hybrid DFT (HSE06) run on InYTe2 (R3m), on the lattice of InBiTe2 finished: calculated smallest direct gap = 1.774 eV
HSE03 run on RbK2NaBr4 (P2/m), +3% biaxial strain in the (001) plane, other dimensions held finished: calculated smallest direct gap = 4.916 eV
PBE0 run on As2BaLi2Sr (P-3m1) finished: calculated smallest direct gap = 2.333 eV
r2SCAN+rVV10 run on Cu2AlBSe4 (I-4), +3% uniaxial strain along [001] finished: calculated smallest direct gap = 1.748 eV
HLE17 run on AgCNS (R3m), +1.5% strain along the [1-100] axis, no transverse cell relaxation finished: calculated smallest direct gap = 4.093 eV
AM05 run on Bi5O12SbW (P1), under biaxial strain of +4.5% in the (010) plane finished: calculated smallest direct gap = 2.494 eV
PBEsol+D3 run on AlAs2B2P (Imm2), external pressure of 15 GPa finished: calculated smallest direct gap = 0.905 eV
hybrid DFT (HSE06) run on Ag2Ga2GeO6 (C2/m), at 6 GPa finished: calculated smallest direct gap = 2.631 eV
HSEsol run on cubic indium monophosphide (F-43m) finished: calculated smallest direct gap = 1.257 eV [experiment: band gap = 1.34 eV (cubic, 293 K)]
DFT (r2SCAN) run on MgGa2GeN4 (I-4) finished: calculated smallest direct gap = 2.427 eV
hybrid DFT (HSE06) run on CaN2Sn (I-42d) finished: calculated smallest direct gap = 2.391 eV, hole mass (harmonic mean over directions) = 0.884 m_e [experiment: CaN2Sn (R-3m): band gap = 2.3 eV (UV-vis diffuse reflectance)]
TASK run on PSr (P-6m2) finished: calculated smallest direct gap = 2.159 eV